Simulation summary

| Compound | Symmetry | Case | Method | Result | experiment |
|---|---|---|---|---|---|
| tetragonal Ti2WAl9 | P4/mmm, no. 123 | Si_Al (site 3 of 4), 1 in 18 | DFT-PBEsol | lattice constant a 3.949 angstrom; cell length c 11.67 angstrom; average distance from the dopant site to its 12 nearest neighbors 2.783 angstrom; ΔV_atom/V_atom -0.781 % | - |
| monoclinic Hf5NbN6 | C2/m, no. 12 | - | DFT-PBEsol | lattice constant a 10.01 angstrom; b-axis lattice constant 4.480 angstrom; cell length c 6.341 angstrom; volumetric mass density 13.17 g cm⁻³; mean distance to the closest neighbouring atom 2.218 angstrom; conventional-cell β 108.5 ° | - |
| TiO2(B) | C2/m, no. 12 | - | DFT-PBEsol | lattice constant a 12.17 angstrom; b-axis lattice constant 3.733 angstrom; cell length c 6.535 angstrom; volumetric mass density 3.737 g cm⁻³; mean distance to the closest neighbouring atom 1.851 angstrom; conventional-cell β 107.0 ° | a = 12.179, b = 3.741, c = 6.525 Å (powder, diffraction, on the paper's own axes), density 3.73 g/cm³ (TiO2(B), monoclinic) |
| Sr2Sc2CAs2 | P-6m2 | Ba substituting for Sr, 1 in 8 | DFT-PBEsol | lattice constant a 4.010 angstrom; cell length c 12.57 angstrom; average distance from the dopant site to its 4 nearest neighbors 3.051 angstrom; ΔV_atom/V_atom 0.903 % | - |